DFT results

formula & symmetry & case & functional & result & measured \\
\hline
SnHgNa$_{2}$ & Cmcm & - & DFT-r2SCAN & net spin moment 0.00 μB per atom & - \\
YGeO3 & Pnma & - & DFT-r2SCAN & volumetric mass density 4.91 g/cc; energy relative to competing phases 61 meV atom⁻¹; cohesive energy (E$_{coh}$) 6.08 eV/atom & - \\
scheelite scandium phosphate & - & - & DFT-r2SCAN & V/N 9.6 Å^3/atom & ScPO4 (I41/amd): volume = 10.43 Å³/atom (diffraction) \\
SbAsTe2Se & C2/m & - & r²SCAN+rVV10 & net spin moment 0.00 μB per atom & - \\
CuRhTa (010) surface & Cmcm & - & DFT-r2SCAN & work function φ 4.59 eV & - \\
Al$_{3}$Mn & P4$_{2}$/mnm & - & DFT-r2SCAN & volumetric mass density 3.47 g/cc; energy relative to competing phases 90 meV atom⁻¹; cohesive energy (E$_{coh}$) 3.63 eV/atom; electronic density of states at the Fermi level N(E$_{F}$) 0.10 per eV per atom & Al3Mn (phase not stated): density = 3.896 g/cm³ (X-ray) \\
AlGe3N5 & P63mc & - & DFT-r2SCAN & volumetric mass density 5.29 g/cc; energy relative to competing phases 97 meV atom⁻¹; cohesive energy (E$_{coh}$) 4.74 eV/atom & - \\
RuVAs & P-62m & double counting: fixed, bands: pbesol, kelvin: 600 & PBEsol+DMFT at 600 K with a fixed double counting & DMFT magnetic-ion character of the band-edge states (lesser of the two edge values, 0 if there is no gap or a broad band defines it) 0.00 % & - \\
Ru$_{3}$P$_{4}$ & C2/m & - & r²SCAN+rVV10 & largest atom-resolved magnetic moment 0.19 μB; μ_0M_s 0.00 T; magnitude of the spin polarization at the Fermi level 0.00 %; energetic preference for ferromagnetism over the lowest-lying alternative ordering -5 meV per magnetic atom & - \\
HfTi4V6O16 & R-3m & - & r²SCAN+U & net spin moment 0.00 μB per atom & - \\
Al$_{4}$ZnCo$_{2}$Mn & R-3m & - & DFT-r2SCAN & V/N 12.7 Å^3/atom & - \\
TiGeNOF$_{9}$ & P2$_{1}$2$_{1}$2$_{1}$ & - & DFT-r2SCAN & calculated E$_{gap}$ 3.58 eV & - \\
Be$_{19}$B$_{2}$C$_{9}$ & P6$_{3}$mc & - & DFT-PBEsol & K$_{0}$ 205 GPa & - \\
Bi$_{2}$SiS$_{5}$ & P2$_{1}$2$_{1}$2$_{1}$ & - & r²SCAN+rVV10 & formation energy from the elements -0.51 eV/atom & - \\
Ni2MnO2(BO3) & P21/m & - & a test of r²SCAN+U's magnetic order (no splitting calculated) & HSE06 mean altermagnetic band splitting 0.000 eV & - \\
Fe$_{5}$VTi$_{6}$N$_{2}$ & R-3m & - & DFT-r2SCAN & volumetric mass density 6.13 g/cc; energy relative to competing phases 28 meV atom⁻¹; cohesive energy (E$_{coh}$) 5.40 eV/atom; electronic density of states at the Fermi level N(E$_{F}$) 0.51 per eV per atom & - \\
BNO4 & P21/c & - & DFT-HSE06 & calculated E$_{gap}$ 3.49 eV & - \\
FeMn$_{2}$B$_{6}$ & P6$_{3}$/mmc & - & DFT-r2SCAN & volumetric mass density 5.60 g/cc; energy relative to competing phases 107 meV atom⁻¹; cohesive energy (E$_{coh}$) 5.56 eV/atom; electronic density of states at the Fermi level N(E$_{F}$) 0.25 per eV per atom & - \\
SnPdNi$_{2}$O$_{5}$ & Cm & - & r²SCAN+U+rVV10 & V/N 12.3 Å^3/atom & - \\
ReUO$_{6}$ & P2$_{1}$2$_{1}$2$_{1}$ & - & r²SCAN+rVV10 & net spin moment 0.00 μB per atom & - \\
Y$_{4}$N$_{2}$SeS$_{2}$ (201) surface & C2/m & - & DFT-r2SCAN & surface formation energy 0.89 J m⁻² & - \\
HfRu3 & Pm-3m & (111) surface & DFT-r2SCAN & work function φ 4.47 eV & - \\
RuHgCu$_{2}$Se$_{4}$ & P2$_{1}$ & - & r²SCAN+rVV10 & formation energy from the elements -0.27 eV/atom & - \\
Ge2B2O7 & C2 & - & DFT-r2SCAN & calculated E$_{gap}$ 5.14 eV & - \\